DFT results

Li14Cd4O9 [C2/m]; a calculation of effective masses (r²SCAN on HSE06's structure, without spin-orbit coupling) (remark: or more); hole mass in the heaviest direction: 50 mₑ
orthorhombic BaH2; r²SCAN+rVV10; hole mass in the heaviest direction: 5.88 mₑ; holes' distance to the next band at their edge: 0.28 eV; electrons' least distance to the next band, among the states near their edge: 0.00 eV; holes' least distance to the next band, among the states near their edge: 0.00 eV; mean mass of the heavier carrier: 1.45 mₑ; ratio of the heavier carrier's mean mass to the lighter one's: 2.27
trigonal Na3YBi2 [P-3m1]; r²SCAN+rVV10; hole mass in the heaviest direction: 1.06 mₑ; holes' distance to the next band at their edge: 0.60 eV; electrons' least distance to the next band, among the states near their edge: 0.52 eV; holes' least distance to the next band, among the states near their edge: 0.35 eV; mean mass of the heavier carrier: 0.56 mₑ; contrast between the electrons' and the holes' directions: 66.0
tetragonal BS [P42/m]; r²SCAN+rVV10; hole mass in the heaviest direction: 0.93 mₑ; holes' distance to the next band at their edge: 1.60 eV; electrons' least distance to the next band, among the states near their edge: 0.25 eV; holes' least distance to the next band, among the states near their edge: 1.32 eV [experiment: BS (R-3m): hole mass = 0.93 m_e (in the basal plane, 295 K, micro-ARPES)]